DFT results

[PBE] LiMgPdHg (space group F-43m): formation energy = -0.45 eV per atom
[r2SCAN] ThRu3B2 (space group P6/mmm): unit-cell parameter a = 5.516 Å, unit-cell parameter c = 3.074 Å [lab value: a = 5.528, c = 3.07 Å (diffraction)]
[PBEsol] Heusler MnRh2Ge, (110) facet, 4.3 Å thick layer: DOS within ~0.2 eV of EF = 0.637 states/eV per atom, spin polarization around the Fermi energy = 21.00 %, max. atomic spin moment ms = 3.815 μB
[RPBE] ordered NbAs0.5P0.5 (space group Imm2), (010) facet, 3.4 Å thick layer (remark: doubtful: it includes the strain energy of another functional's geometry): surface energy = 1.59 J/m²
[SevenNet-l3i5 (machine-learned potential)] ordered MgSn1.5Ge1.5O4 (space group Pm): volume per atom = 15.0 Å³/atom
[r2SCAN] TiNbC2 (space group R-3m), (10-10) facet, 3.6 Å thick layer (remark: doubtful: it includes the strain energy of another functional's geometry): surface energy = 2.91 J/m²
[r²SCAN+rVV10] PdNiInSb (space group Pmn21), (100) facet, 7.3 Å thick layer: DOS within ~0.2 eV of EF = 0.416 states/eV per atom
[PBEsol] ZnSiO3 (space group C2/m), Cl_O center (next to 2 Si and 1 Zn), 1 out of 18: calculated widest gap in the density of states around EF = 2.389 eV, calculated HOMO-LUMO gap = 0.000 eV
[HSE06] rhombohedral Al4C3 (space group R-3m), under -1.5% of biaxial strain in the (0001) plane: calculated widest gap in the density of states around EF = 2.128 eV, calculated HOMO-LUMO gap = 2.128 eV [lab value: unstrained Al4C3 (R-3m): band gap = 2.3 eV (single crystal, optical absorption)]
[PBE+D3(BJ)] As2Se3 (space group C2/m), sheet, 3 layers: electron affinity = 4.43 eV
[LDA] wurtzite H4NF: calculated widest gap in the density of states around EF = 5.934 eV, calculated HOMO-LUMO gap = 5.934 eV
[PET-OMat-S (machine-learned potential)] Y4PN3 (space group Pm-3m) (remark: doubtful: the cell and its end members may not have kept one structure): alloy formation enthalpy from the Fm-3m parent compounds YN and YP = 281.7 meV atom⁻¹
[SevenNet-l3i5 (machine-learned potential)] ordered Mg0.5Zn0.5O (space group R-3m), Li_i^{×} center, 28-atom supercell under +2.4% (0001) biaxial strain ({111} of the parent cubic lattice), pure-element chemical potentials: ΔEf = 1.80 eV
[PBEsol] nickeline (NiAs) (space group P63/mmc), (11-20) facet, 7.2 Å thick layer: average distance from each atom to its closest neighbor = 2.327 Å, geometric slab thickness excluding atomic radii = 5.506 Å, shortest interatomic distance = 2.285 Å
[PET-MAD-S 1.6 (machine-learned potential)] γ-Ge3N4: formation energy = -0.08 eV per atom [lab value: Ge3N4 (phase not stated): formation enthalpy = -68.2 kJ/mol (298 K)]
[r2SCAN] CoCuAl2 (space group P4/mmm), V_Al^{×} center, cell size N_atoms = 32: DOS within ~0.4 eV of EF = 0.422 states/eV per atom
[HSE06@PBE] Al3P2As (space group Imm2): calculated widest gap in the density of states around EF = 2.112 eV, calculated HOMO-LUMO gap = 2.112 eV
[r2SCAN] Al2PSb (space group P3m1), (11-20) surface, 10.2 Å film: surface energy = 0.56 J/m²
[r²SCAN+D3(BJ)] ordered WS0.5Se1.5 (space group Pmc21), sheet, 2 monolayers: cleavage energy Ecl = 0.48 J/m²
[MACE-MPA-0 (machine-learned potential)] ScInO3 (space group Pna21): formation energy = -2.65 eV per atom
[PBEsol] CrTaO4 (space group Cmmm), Hf_Ta center, doped at 1 in 4, biaxially strained by -3% in the (001) plane (tetragonal {001}): total magnetic moment per cell = 11 μB, max. atomic spin moment ms = 2.806 μB
[HSE06@PBE] BiSbTe3 (space group R3m), sheet, 3 monolayers (remark: doubtful): electron affinity = 4.28 eV
[RPBE] RbAu (space group Pm-3m), Cd_Au center, 1 out of 16 (remark: doubtful): total magnetic moment per cell = 0.157 μB, max. atomic spin moment ms = 0.032 μB
[PBEsol] InGaS3 (space group Cm): harmonic average of the effective mass of holes over crystal directions = 1.201 m₀
[PW91] Sc2O3 (space group R3m), (11-20) facet, 6.8 Å thick layer: electron affinity = 1.89 eV
[r²SCAN+D3(BJ)] BiSbSeTe2 (space group C2/m), sheet, 2 layers: electron affinity = 4.42 eV
[vdW-DF-cx] Zn2Al5 (space group C2/m), Sn_Zn center, biaxially strained by +1.5% in the (001) plane ({311} in cubic notation), substituted fraction 1/10 (remark: doubtful: it includes the strain energy of another functional's geometry): substitution energy E_sub = 0.29 eV
[PBE] delta-HfN: unit-cell parameter a = 4.549 Å [lab value: a = 4.525 Å (rock-salt)]
[r2SCAN] Hf2CN (space group Pm), Hf-site vanadium (site 1 of 6), doped with 16.7% vanadium: unit-cell parameter a = 5.537 Å, b = 3.214 Å, unit-cell parameter c = 7.794 Å, average bond length at the dopant site (6 nearest neighbors) = 2.254 Å, ΔV_atom/V_atom = -3.550 %
[PBE] Au4Ag, (001) film, around 7 Å thick, {110} surface in the parent cubic setting: DOS within ~0.2 eV of EF = 0.274 states/eV per atom
[PBEsol] Nb4CN (space group P21/m), (010) facet, 7.8 Å thick layer: DOS within ~0.2 eV of EF = 0.772 states/eV per atom
[r2SCAN] ordered MgS0.5Se0.5 (space group R-3m), (11-20) facet, 9.4 Å thick layer (remark: doubtful: it includes the strain energy of another functional's geometry): surface energy = 0.93 J/m²